According to SevenNet-0 (machine-learned potential), NbMoGe₄ (C2/m) has a V/N of 16.3 Å³ per atom.
According to HSE, TiPtAg (I4mm) has a V/N of 16.1 Å³ per atom.
At the GGA-PBEsol level, MgZn4O5 (I-4m2) shows a V/N of 11.8 Å³ per atom.
According to MACE-MPA-0 (machine-learned potential), W3Rh5 (Amm2) has a V/N of 14.6 Å³ per atom.
At the vdW-DF3-opt2 level, ordered PbCdS₁.₅Te₀.₅ (R3m) shows a V/N of 31.5 Å³ per atom.
At the r²SCAN level, K₂HfF₄BrCl (Cm) shows a V/N of 21.6 Å³ per atom.
Experiment gives CuAlBr4 (P-42c) a volume of 29.04 Å³/atom (293 K, diffraction). According to mBEEF, CuAlBr₄ (I4̄) has a V/N of 31.5 Å³ per atom.
According to PET-OMAD-S (machine-learned potential), ordered Hf₀.₅Zr₀.₅O₂ (Cmmm) (at 6 GPa) has a V/N of 12.2 Å³ per atom.
According to OFR2, InGa3NAs3 (Pm) has a V/N of 20.4 Å³ per atom.
At the HSE level, Ag₂HgSiSe₃Te (Cm) shows a V/N of 27.4 Å³ per atom.
At the GGA-PBEsol level, RuCuAl₄ (R3̄m) shows a V/N of 16.2 Å³ per atom.
At the r²SCAN level, ordered Cd₀.₈Zn₀.₂Se₀.₂Te₀.₈ (I4̄m2) (-1.5% biaxial strain in the (001) plane) shows a V/N of 32.2 Å³ per atom.
At the r²SCAN level, Ru₃Al₅ (P6̄m2) shows a V/N of 14.5 Å³ per atom.
Measurements on Cu3SbS4 (I-42m) find a volume of 19.49 Å³/atom (diffraction). At the HSE level, Cu₃SbS₄ (P4̄3m) shows a V/N of 19.7 Å³ per atom.
At the PBE0 level, Ba₂HgTe₂F₂ (P4̄m2) shows a V/N of 28.5 Å³ per atom.
At the rev-vdW-DF2 level, Rh₃In (I4/mmm) shows a V/N of 15.4 Å³ per atom.
Experimentally, Ba2NH (R-3m) has a volume of 23.97 Å³/atom (293 K, diffraction). At the r²SCAN level, Ba₂NH (P3̄m1) shows a V/N of 23.0 Å³ per atom.
According to PET-OMat-S (machine-learned potential), Sc₂SbBi (P6₃/mmc) has a V/N of 26.8 Å³ per atom.
According to r2SCAN50, Cd2Zn3S2Se3 (R3m) has a V/N of 23.5 Å³ per atom.
According to r²SCAN, ZnAg₃Zr₄Bi₄ (I4mm) has a V/N of 23.8 Å³ per atom.
Experimentally, unstrained Mg2SiO4 (Pnma) has a volume of 10.34 Å³/atom (diffraction). At the GGA-PBEsol level, Mg2SiO4 (P-3m1) (+3.6% uniaxial strain along [11-20]) shows a V/N of 10.7 Å³ per atom.
According to r²SCAN, Y₅SbBi₄ (Immm) has a V/N of 31.3 Å³ per atom.
According to GGA-PBEsol, HfTiO (P3m1) has a V/N of 13.5 Å³ per atom.
According to SevenNet-l3i5 (machine-learned potential), ordered Ta₀.₅Nb₀.₅W (C2/m) has a V/N of 17.1 Å³ per atom.
At the GGA-PBEsol level, Ag₄S₃ (I4₁/amd) shows a V/N of 23.5 Å³ per atom.
At the BEEF-vdW level, RbMgSbI₆ (P312) (at 2 GPa) shows a V/N of 42.0 Å³ per atom.
According to r2SCAN-L, MgScPtCu (F-43m) has a V/N of 16.5 Å³ per atom.
At the PET-OMAD-S (machine-learned potential) level, TiPd₇ (I4/mmm) (+1.2% biaxial strain in the (100) plane) shows a V/N of 14.6 Å³ per atom.
According to GGA-PBEsol, PbZn2CdSe2Te2 (Cm) has a V/N of 27.1 Å³ per atom.
At the SevenNet-0 (machine-learned potential) level, Co2FeAl (Fm-3m) (-0.75% uniaxial strain along [111]) shows a V/N of 11.6 Å³ per atom.
At the HSE level, ordered InP₀.₅As₀.₂₅Sb₀.₂₅ (I4̄) shows a V/N of 28.5 Å³ per atom.
At the PET-MAD-S 1.6 (machine-learned potential) level, PdGeTe (Pmn2₁) shows a V/N of 21.8 Å³ per atom.